{"formula": "CsCl-type AuEr", "xc": "optB88-vdW", "lattice constant a [Å]": 3.552, "expt.": "a = 3.535 Å (CsCl type, 298 K)"}
{"formula": "marcasite iron ditelluride", "sg": "Pnnm, #58", "xc": "DFT (r2SCAN)", "volume [Å³/atom]": 21.2, "expt.": "volume 21.44 Å³/atom (diffraction)"}